| Formula | Symmetry | Case | Method | Volume [A^3/atom] | observed |
|---|---|---|---|---|---|
| bismuth | #167 | - | PBEsol | 31 | Bi (R-3m): volume = 35.38 Å³/atom (diffraction) |
| La2MoO6 | #6 | no spin | r2SCAN | 13 | La2MoO6 (I-42m): volume = 14.85 Å³/atom (diffraction) |
| NbCo3P2 | #6 | - | r²SCAN+rVV10 | 12 | - |
| CoSnWO6 | Pbcn | - | r²SCAN+U+rVV10 | 11 | - |
| Sr2AlO3 | Immm | - | r2SCAN | 15 | - |
| YGe2N3 | Cmce | - | r2SCAN | 15 | - |
| LaAu3Zn5 | P4/nmm | - | r2SCAN | 18 | - |
| CoGa4Al | #140 | - | r2SCAN | 15 | - |
| La6VN | #13 | - | r2SCAN | 31 | - |
| Au2SiTe3 | #2 | no spin | r²SCAN+rVV10 | 27 | - |
| DyVO4 | P21/c | - | r2SCAN | 12 | DyVO4 (I41/amd): volume = 13.42 Å³/atom (diffraction) |
| Co5Al2Te3 | P-3m1 | - | r²SCAN+rVV10 | 17 | - |
| FeHfNS2 | #156 | - | r²SCAN+rVV10 | 16 | - |
| VCu2Zn | #123 | - | r2SCAN | 12 | - |
| GeW2O6 | #14 | - | r²SCAN+rVV10 | 10 | - |
| RbPaS3 | #148 | - | HSEsol | 31 | - |
| BaNi2Cu2Au2ZnSn2 | #11 | - | r2SCAN | 19 | - |
| Te2SO3 | #187 | - | r²SCAN+rVV10 | 25 | - |
| AgHgF2 | I4/mmm | - | r2SCAN | 16 | - |
| ZnNiPtO4 | #74 | - | r²SCAN+U | 11 | - |
| IrWSe5 | #2 | - | r²SCAN+rVV10 | 21 | - |
| V9Mn12InGa2 | #139 | - | r2SCAN | 14 | - |
| Ba2NiPdO5 | Pmma | - | r²SCAN+U | 15 | - |
| MgAu2S2 | #122 | - | r²SCAN+rVV10 | 23 | - |